Simulation summary

Crystal & Space group & Case & Method & Remark & Result & lab value \\
\hline
Hf3TiN4 & No. 25 & neutral vacant Hf site (VHf) (site 1 of 3), 32-atom cell, from the pure elements & DFT-PBE & - & formation energy 3.7 eV & - \\
Ga2O3 & - & (100)-oriented slab, about 12 Å thick, with Al for the outermost Ga & HSE06@PBE & - & calculated smallest direct gap 4.331 eV & - \\
(100)-oriented IrNiGaBi surface & No. 31 & 7.8 Å film & DFT (r2SCAN) & - & surface energy 1.0 J/m2 & - \\
(010)-oriented SiO2 surface & No. 9 & 4.4 Å film & HSE06@PBE & - & ionization energy 9.7 eV & SiO2 (amorphous): ionisation energy 9.4 eV \\
Sr2CuO3 & No. 71 & - & DFT-PBE & - & volume 15 Å³/atom & volume 14.54 Å³/atom (diffraction) \\
(110)-oriented B3 AlAs surface & - & 4.0 Å film & DFT (r2SCAN) & - & mean distance to the nearest neighbour 2.383 Å; distance between the film's outermost nuclei 2.428 Å; shortest distance between two atoms 2.383 Å & - \\
Ti3AlC & No. 221 & neutral C-on-Al antisite defect (CAl), 35-atom cell & DFT-PBEsol & - & density of states within about 0.4 eV of the Fermi level 0.655 states/eV per atom & - \\
(001)-oriented Fe surface & No. 225 & 20.5 Å film & DFT-PBEsol & doubtful & density of states within about 0.2 eV of the Fermi level 1.828 states/eV per atom & - \\
GeC7 & No. 215 & neutral C-on-Ge antisite defect (CGe), 64-atom cell, Ge-rich & PET-OMat-S (machine-learned potential) & - & formation energy -5.0 eV & - \\
(10-10)-oriented wurtzite AlN surface & - & 13.5 Å film & PBEsol+D3(BJ) & doubtful: it includes the strain energy of another functional's geometry & surface energy 2.7 J/m2 & - \\
tellurobismuthite (Bi2Te3) & - & atomically thin sheet, 1 layer & HSE06@PBE & - & electron affinity 4.2 eV & Bi2Te3 (R-3m): electron affinity 5.2 eV \\
(010)-oriented ScNb2VB4 surface & No. 38 & 6.6 Å film & DFT (r2SCAN) & - & surface energy 3.3 J/m2 & - \\
In2TeSe & No. 8 & atomically thin sheet, 2 layers & HSE06@PBE & - & calculated band gap 1.5 eV & - \\
Hf2SnS6 & No. 12 & - & rev-vdW-DF2 & - & formation energy -1.3 eV/atom & - \\
MgGeN2 & No. 166 & neutral H interstitial (H_i), 28-atom cell & DFT-PBE & - & calculated widest gap near the Fermi level 2.069 eV; calculated gap between filled and empty levels 0.000 eV & MgGeN2 (Pna21): band gap 4.28 eV (film, optical transmittance) \\
(110)-oriented Ti2PtZn surface & No. 99 & 4.6 Å film & DFT (LDA) & - & work function 4.6 eV & - \\